First-principles data

[DFT (PBE)] Heusler FeCo2In (space group Fm-3m), -2% uniaxial strain along [111]: calculated band gap Eg = 0.0 eV
[DFT (r2SCAN)] enargite-type Cu3PSe4, under biaxial strain of -0.5% in the (100) plane: average volume per atom = 20 Å3/atom; vs experiment: unstrained Cu3PSe4 (Pmn21): volume = 20.39 Å³/atom (diffraction)
[DFT (PBEsol)] tetragonal Ba4PbO5 (space group I4/mmm, no. 139), at the lattice parameters of Ba4CaO5: calculated band gap Eg = 1.1 eV
[DFT (r2SCAN)] trigonal GeSi7C8 (space group P3m1, no. 156), uniaxially strained by +2% along [0001]: average volume per atom = 11 Å3/atom
[DFT (LDA)] rhombohedral Ti4TaC2N3 (space group R3m, no. 160): ΔHf = -1.8 eV atom⁻¹
[PET-OMat-S (machine-learned potential)] In2B2N3P (space group P3m1): min. optical phonon freq. at Γ (imag. as negative) = -219.7 cm⁻¹
[DFT (PBE)] rhombohedral GaAlO3 (space group R-3, no. 148), under biaxial strain of +0.8% in the (0001) plane: min. optical phonon freq. at Γ (imag. as negative) = 165.1 cm⁻¹
[DFT (PBE)] tetragonal WNbAl6 (space group P4/mmm, no. 123): calculated band gap Eg = 0.0 eV
[r2SCAN+D3(BJ)-ATM] trigonal Cd3MgZn2O6 (space group P31m, no. 157), uniaxially strained by +1% along [11-20]: average volume per atom = 14 Å3/atom
[DFT (PBE)] antiperovskite ZnCo3C: ΔHf = 0.0 eV atom⁻¹
[MACE-MPA-0 (machine-learned potential)] Fe3Ni3O8 (space group Imm2): shear modulus (VRH average) = 64.72 GPa, Young's modulus (Voigt–Reuss–Hill average) = 170.3 GPa, VRH Poisson's ratio = 0.316, speed of sound (longitudinal, polycrystalline) = 6.871 km/s, S-wave velocity of the polycrystalline material = 3.563 km/s, Debye temperature ΘD from the average sound velocity = 534.3 K
[HSE06@PBE] trigonal MgZnO2 (space group P3m1, no. 156): calculated band gap Eg = 3.5 eV; vs experiment: Mg0.5Zn0.5O (alloy): band gap = 4.5 eV (film, metastable solid solution)
[DFT (LDA)] tetragonal Fe2PtMn9 (space group P4/mmm, no. 123), uniaxially strained by +3% along [100]: unit-cell edge length c = 10.20 angstrom, ρ_calc = 10.56 g cm⁻³, mean nearest-neighbour distance = 2.390 angstrom, shortest bond length from Fe to its first coordination sphere = 2.350 angstrom, maximum first-shell Fe–neighbour separation r_max = 2.487 angstrom, mean lateral strain ε_lat = -1.012 %
[GLLB-SC] InGa2N3 (space group Cm): hole effective mass (harmonic mean over directions) = 0.308 m_0
[PBE+U] tetragonal SrCaHf2O6 (space group P4/mmm, no. 123) (remark: doubtful): hole effective mass (harmonic mean over directions) = 1.280 m_0
[DFT (PBEsol)] cubic GeSe (space group Fm-3m, no. 225), at the lattice parameters of SnSe (remark: doubtful: the gap is so narrow that the bands may be inverted): hole effective mass (harmonic mean over directions) = 0.086 m_0
[PET-OMat-S (machine-learned potential)] rock salt NbN, external pressure of 7.5 GPa: average volume per atom = 11 Å3/atom; vs experiment: NbN (Fm-3m) at ambient pressure: volume = 10.57 Å³/atom (diffraction)
[DFT (LDA)] monoclinic MgZnGe2O4 (space group Pm, no. 6): hole effective mass (harmonic mean over directions) = 1.570 m_0
[AM05] cubic perovskite LaAlO3 (remark: doubtful: it includes the strain energy of another functional's geometry): relative energy vs. the I4/mcm polymorph = 5.75 meV atom⁻¹
[DFT (PBE)] trigonal PbZnSeTe (space group P3m1, no. 156), at the lattice parameters of PbCdSeTe: min. optical phonon freq. at Γ (imag. as negative) = 32.32 cm⁻¹
[DFT (PBE)] Cs2NaInF6 (space group Fm-3m): VRH Poisson's ratio = 0.278, speed of sound (longitudinal, polycrystalline) = 3.449 km/s, S-wave velocity of the polycrystalline material = 1.913 km/s, Debye temperature ΘD from the average sound velocity = 239.2 K
[LAK] monoclinic Th2P2SeS (space group P21/m, no. 11), external pressure of 4 GPa: D(E) averaged from about 0.4 eV below to about 0.4 eV above EF = 0.218 states/eV per atom
[DFT (PBEsol)] BiRuO3 (space group R3c), +2% biaxial strain in the (11-20) plane: calculated band gap Eg = 0.0 eV
[DFT (PBE)] hexagonal CdTe: bulk modulus B0 = 35 GPa; vs experiment: CdTe (F-43m): bulk modulus = 42.4 GPa
[DFT (PBEsol)] tetragonal CaHfB4C4 (space group P4/m, no. 83): ΔHf = -0.3 eV atom⁻¹
[DFT (PBE)] tetragonal AgGa2 (space group P4/mmm, no. 123): average volume per atom = 19 Å3/atom
[SevenNet-l3i5 (machine-learned potential)] trigonal NbCrCN (space group P3m1, no. 156), under biaxial strain of +2% in the (11-20) plane: average volume per atom = 10 Å3/atom
[DFT (PBE)] Ba2LaSbO6 (space group C2/m): Debye temperature ΘD from the average sound velocity = 316.9 K
[DFT (PBEsol)] Hf3Si3N8 (space group R3): unit cell dimension a = 9.153 angstrom, unit-cell edge length c = 6.689 angstrom, ρ_calc = 7.512 g cm⁻³, mean nearest-neighbour distance = 1.811 angstrom
[DFT (PBEsol)] trigonal Cu2FeSSe2 (space group P3m1, no. 156), uniaxially strained by -1% along [11-20]: D(E) averaged from about 0.4 eV below to about 0.4 eV above EF = 0.503 states/eV per atom, spin polarization near the Fermi level = -12.76 %, maximum site-projected spin moment = 2.563 μB, E(ε) − E(0) = 0.365 meV atom⁻¹, applied uniaxial stress (σ > 0 for tension) = -0.652 GPa
[DFT (PBEsol)] Ga4Sb3Bi (space group Pmm2): average volume per atom = 29 Å3/atom
[MACE-MPA-0 (machine-learned potential)] monoclinic LiAgCO3 (space group Pm, no. 6): average volume per atom = 13 Å3/atom